First-principles data

cubic BaRuO3, +1% strain applied along the [111] axis by revPBE => spin polarisation near the Fermi level -0.74 %
ZrNbTi2O8 (zirconium niobium titanium oxide) [C222], +1.6% biaxial strain parallel to (010) by DFT (PBE) (remark: doubtful) => spin polarisation near the Fermi level 26.27 %, largest spin moment on one atom 0.152 μB
Ba3TaTi2O9 (barium tantalum titanium oxide) [P4/mmm] by r2SCAN meta-GGA (remark: doubtful) => spin polarisation near the Fermi level 43.41 %
Co2SiO4 [Fd-3m], +3% biaxial strain in the (001) plane, other dimensions held by DFT (PBE) => spin polarisation near the Fermi level -99.71 %, largest spin moment on one atom 2.555 μB, energy relative to the unstrained cell 22.57 meV/atom; vs measured: unstrained Co2SiO4 (olivine, Pnma): ordered moment 3.37 μB (single crystal, for Co, 2.5 K, Co2 site (x,1/4,z), total moment, single-crystal neutron diffraction)
Pt4GeV [P-6m2], +1.2% biaxial strain parallel to (0001) by LAK => spin polarisation near the Fermi level 45.16 %, largest spin moment on one atom 1.626 μB
AlRuO3 (aluminum ruthenium oxide) [Pm-3m] by DFT (PBE) (remark: not the ground state) => spin polarisation near the Fermi level 22.85 %, shear modulus (Hill average) 79.12 GPa, Young's modulus (Hill average) 204.6 GPa, elastic constant C11 298.9 GPa, transverse speed of sound in a polycrystal 3.708 km/s, elastic Debye temperature 568.8 K
MnZn intermetallic [Pm-3m], +2% (110) biaxial strain, out-of-plane dimension fixed by DFT (PBEsol) (remark: doubtful) => spin polarisation near the Fermi level -21.78 %
Hf6VSiC4 [P-6m2], on the lattice of Ti6VSiC4 by r2SCAN meta-GGA => spin polarisation near the Fermi level 17.79 %
cubic CoZrF6 [Fm-3m] by DFT (PBEsol) => spin polarisation near the Fermi level -100 %, largest spin moment on one atom 2.562 μB
Mo2RhCoAl4 [R-3m], at 12 GPa by DFT (PBE) (remark: doubtful) => spin polarisation near the Fermi level -55.99 %
Co6PtMn intermetallic [P4/mmm] by DFT (PBEsol) => spin polarisation near the Fermi level -17.20 %
PrCuO2 [R-3m], -2% uniaxial strain along [1-100] by DFT (PBE) => spin polarisation near the Fermi level 100 %, largest spin moment on one atom 1.898 μB, uniaxial stress, positive in tension -2.004 GPa
CoFe4 [Fmmm] by DFT (PBEsol) => spin polarisation near the Fermi level 8.09 %, largest spin moment on one atom 2.388 μB
B2 CoHf by LAK (remark: not the ground state) => spin polarisation near the Fermi level 74.08 %
VTaO4 (vanadium tantalum oxide) [Cmmm], +2.4% [001] uniaxial strain, lateral dimensions fixed by DFT (PBE) => spin polarisation near the Fermi level 98.73 %, largest spin moment on one atom 1.804 μB, energy relative to the unstrained cell 7.812 meV/atom, uniaxial stress, positive in tension 8.946 GPa
MnFePd6 intermetallic [Fm-3m], -1.5% biaxial strain parallel to (001) by r2SCAN meta-GGA (remark: doubtful) => spin polarisation near the Fermi level -39.48 %
Fe2SeTe [P-3m1] by PW91 => spin polarisation near the Fermi level -50.34 %, largest spin moment on one atom 3.162 μB
VTe2 (vanadium telluride), sheet by PW91 => spin polarisation near the Fermi level -5.93 %
CuP2VSe6 [C2] by rev-vdW-DF2 => spin polarisation near the Fermi level 94.61 %, largest spin moment on one atom 1.931 μB
CuZnGe2O6 [R3] by PBE+U => spin polarisation near the Fermi level -99.97 %
LaCeCu2Sn2 [P-3m1], +3% biaxial strain in the (11-20) plane, other dimensions held by DFT (PBE) => spin polarisation near the Fermi level 82.66 %, largest spin moment on one atom 0.729 μB, mean in-plane stress, positive in tension 3.848 GPa
cubic NiO by rVV10 (remark: not the ground state) => spin polarisation near the Fermi level -4.29 %, largest spin moment on one atom 1.490 μB; vs measured: ordered moment 1.9 μB (rhombohedrally distorted rocksalt, antiferromagnetic, for Ni, 7.7 K, neutron powder diffraction)
MnZnTe2 (manganese zinc telluride) [Pnnm] by DFT-LDA => spin polarisation near the Fermi level -55.84 %, largest spin moment on one atom 2.752 μB
Mn6AlGaC2 (manganese aluminum gallium carbide) [Fm-3m], -1.6% strain applied along the [111] axis by DFT (PBE) => spin polarisation near the Fermi level -38.33 %, largest spin moment on one atom 1.331 μB, energy relative to the unstrained cell 2.534 meV/atom, uniaxial stress, positive in tension -4.423 GPa